Simulation summary

| crystal | symmetry | functional | resistivity at 300 K [μΩ cm] | lab value |
|---|---|---|---|---|
| SrCu | P6₃/mmc, #194 | r2SCAN meta-GGA | 11.9 | - |
| Sc2TeSe | P-6m2 | GGA-PBEsol | 45.8 | - |
| LiSr2PdH5 | Pmmm | r2SCAN meta-GGA | 53.8 | - |
| MnP-type tungsten monophosphide | Pnma, #62 | GGA-PBEsol | 35.0 | resistivity 40 μΩ cm (orthorhombic MnP-type (B31), single crystal, 295 K, four-probe resistivity) |
| BaLaOs₂N₄ | P4/mmm, #123 | GGA-PBEsol | 9.2 | - |
| Ba₂Cu₂I | P6̄m2, #187 | GGA-PBEsol | 56.2 | - |
| Pa₂AsP | R3̄m, #166 | GGA-PBEsol | 12.4 | - |
| ScRhBi | F4̄3m, #216 | r2SCAN meta-GGA | 30.4 | - |